DFT results

## ordered MgS₀.₂₅Se₀.₇₅ [Pm, No. 6]
DFT (PBEsol) results
formation energy: -1.3 eV/atom

## 2H-WSe2 [P63/mmc], -2% biaxial strain in the (0001) plane
rVV10 results
electron effective mass: 0.45 m_e

## 10H-silicon carbide [P3m1, No. 156], (0001) biaxial strain, ε = +3.6%
SevenNet-l3i5 (machine-learned potential) results
volume: 11 Å³/atom
measured: unstrained SiC (P3m1): volume = 10.34 Å³/atom (diffraction)

## YSc₄N₅ [I4/m, No. 87], +2% biaxial strain parallel to (110), zero out-of-plane strain
hybrid DFT (HSE06) results
calculated smallest direct gap: 1.753 eV

## wurtzite aluminum nitride
DFT (PBEsol) results
shear modulus (Hill average): 117.5 GPa
Young's modulus (Hill average): 295.3 GPa
elastic constant C11: 378.0 GPa
elastic constant C12: 139.0 GPa
elastic constant C13: 109.4 GPa
measured: shear modulus = 130 GPa (polycrystal, ultrasonic), Young's modulus = 340 GPa (98% AlN ceramic), C11 = 410.5 GPa (single crystal, ultrasonic pulse-echo), C12 = 149 GPa (wurtzite, 298 K), C13 = 99 GPa (wurtzite, 298 K)

## h-boron nitride
DFT (LDA) results
volume: 9 Å³/atom
measured: volume = 9.04 Å³/atom (diffraction)

## B4N3P [P-6m2]
HSEsol results
calculated smallest direct gap: 0.387 eV

## ordered PbS₀.₂Se₀.₈ [Immm, No. 71], +3.6% strain applied along the [001] axis
DFT (r2SCAN) results
lattice constant a: 4.252 Å
lattice constant b: 6.130 Å
lattice constant c: 22.48 Å
density: 7.843 g/cm³
mean distance to the nearest neighbour: 3.054 Å
shortest distance from S to its first shell of neighbours: 3.026 Å